C6H16BrN (P21): theory against experiment

### Volume
| source | value | notes |
|---|---|---|
| r2SCAN+rVV10 | 8.76 Å³/atom | calculated |
| expt. | 9.36 Å³/atom | 295 K, diffraction |